Calculated properties

PBEsol predicts that BST50 [Amm2] has a cell volume per atom of 12.3 A^3/atom.

LDA gives HfWZn6 [P4/mmm] a density of 11.11 g cm⁻³, an average nearest-neighbor distance of 2.678 Å, an a of 3.822 Å, a c lattice constant of 7.721 Å and an average of the 12 shortest interatomic distances from the Hf site of 2.743 Å.

RPBE gives Hg4STe2Se [Pmm2] a cell volume per atom of 34.0 A^3/atom.

revTPSS gives CoPt [P-6m2] (keeping the CoCu lattice) a calculated E_g of 0.00 eV. In experiments on unstrained CoPt (P4/mmm), the band gap is 0 eV (metallic, no gap).

PBE gives YAl3N4 [P3m1] a density of 3.791 g cm⁻³, an average nearest-neighbor distance of 1.940 Å, an a of 3.272 Å, a c lattice constant of 10.67 Å and an average of the 4 shortest interatomic distances from the Y site of 2.184 Å.

PBE gives TiMoS5 [Pm] (on the lattice of HfMoS5) an average nearest-neighbor distance of 2.254 Å and an average of the 6 shortest interatomic distances from the Ti site of 2.444 Å.

vdW-DF-C09 predicts that Zn2GaAl3O8 [Cm] (remark: doubtful) has a reciprocal of the direction-averaged inverse hole effective mass of 1.516 m₀.

r2SCAN predicts that SrCaAsI [Pmm2] ((001) biaxial strain, ε = +1%) has a cell volume per atom of 44.8 A^3/atom.

PBE predicts that TaNbO5 [Pmn21] (ε_[001] = +3%, uniaxial) has an a of 3.802 Å, a lattice constant b of 3.930 Å, a c lattice constant of 13.46 Å, a density of 5.845 g cm⁻³, an average nearest-neighbor distance of 1.894 Å and a minimum first-shell distance around O of 1.805 Å.

PBEsol predicts that GaSb3SeTe5 [Imm2] (+2% uniaxial strain along [010], other dimensions held) (remark: doubtful) has an electronic density of states near the Fermi level (within about 0.2 eV) of 0.476 states/eV per atom.

GW (G0W0@PBE) predicts that sodium sulphide [P63/mmc] (8 GPa) has a calculated E_g of 3.98 eV.

PET-OMat-S (machine-learned potential) gives cadmium sulphide [R3m] (initial symmetry R3m, configuration 1) a cell volume per atom of 26.2 A^3/atom. Experiment gives CdS (F-43m) a volume of 24.81 Å³/atom (diffraction).

r²SCAN0 gives Ag5HgSbO6 [P-31c] a calculated minimum vertical band gap of 1.563 eV.

r2SCAN predicts that Li2AgBi [Fm-3m] has a heat of formation of -0.36 eV per atom.

PBEsol gives PtSi [P213] (remark: without LO-TO splitting) a highest-frequency Γ mode without LO–TO splitting of 308 1/cm.

SCAN predicts that MgY4ScOs2 [R-3m] (4.5 GPa) has a calculated E_g of 0.00 eV.

PBE predicts that HfZr3S8 [C222] (remark: doubtful) has a reciprocal of the direction-averaged inverse hole effective mass of 0.747 m₀.

r2SCAN predicts that ilmenite-type magnesium metatitanate (10 GPa) (remark: without LO-TO splitting) has a highest-frequency Γ mode without LO–TO splitting of 752 1/cm. Experimentally, MgTiO3 (R-3) at ambient pressure has a highest zone-centre phonon of 714 cm⁻¹ (powder, 293 K, Raman spectroscopy).

PET-OMat-S (machine-learned potential) predicts that stannite-type copper cobalt tin selenide ((110) biaxial strain, ε = +2.4%) has an energy relative to the unstrained structure of 8.181 meV per atom and a half-trace of the in-plane stress tensor (compression negative) of 2.334 GPa.

PBE predicts that ScBN2 [P4/mmm] (6 GPa) has an elastic constant C13 of 145.3 GPa, an elastic constant C33 of 381.1 GPa and an elastic constant C44 of 111.1 GPa.

PBEsol predicts that MgCuZn [Imma] (ε_[100] = +2%, uniaxial) (remark: doubtful) has an energy relative to the unstrained structure of 2.639 meV per atom.

LDA predicts that GdIr3 [Pm-3m] has an electronic density of states near the Fermi level (within about 0.2 eV) of 1.013 states/eV per atom, an average v_F of 4.467 10⁵ m/s, a spin polarization near E_F of 7.31 % and a largest local magnetic moment (spin contribution) of 7.062 μ_B.

PBE+D3(BJ) predicts that TaSTe [P-6m2] has a heat of formation of -0.70 eV per atom.

PBE gives AgBiF4 [R-3m] an electron band mass of 0.77 m₀.

PBE predicts that FeCoAl2As2 [R-3m] ((11-20) biaxial strain, ε = +1%) has a cell volume per atom of 15.2 A^3/atom.

optB88-vdW gives SnPbSi4Ge6 [Pm] ((010) biaxial strain, ε = -1.5%) a calculated E_g of 0.00 eV.

optB88-vdW gives TiW2MoS8 [P3m1] a cell volume per atom of 18.5 A^3/atom.

PET-OMAD-S (machine-learned potential) predicts that B4PN3 [P-43m] has a bulk elastic modulus of 280 GPa.

PBE gives ZrTi [Pm-3m] an a of 3.419 Å, a density of 5.779 g cm⁻³, an average nearest-neighbor distance of 2.961 Å, a minimum first-shell distance around Ti of 2.961 Å and a distance from Ti to its farthest first-shell neighbor of 2.961 Å.

PBE predicts that CaTaO3 [Pm-3m] has a ν (Hill average) of 0.360, a longitudinal sound velocity v_l (polycrystalline) of 6.240 km s⁻¹, a shear sound speed (polycrystalline) of 2.915 km s⁻¹ and a Debye characteristic temperature from elastic data of 415.2 K.

MACE-MPA-0 (machine-learned potential) predicts that FeGa2 [P4/mmm] (remark: without LO-TO splitting) has a highest-frequency Γ mode without LO–TO splitting of 199 1/cm.

PBE+D3(BJ) gives SnPt3SSe7 [P3m1] a density of 8.540 g cm⁻³, an average nearest-neighbor distance of 2.556 Å, an a of 3.771 Å, a c lattice constant of 20.35 Å and an average of the 6 shortest interatomic distances from the Sn site of 2.667 Å.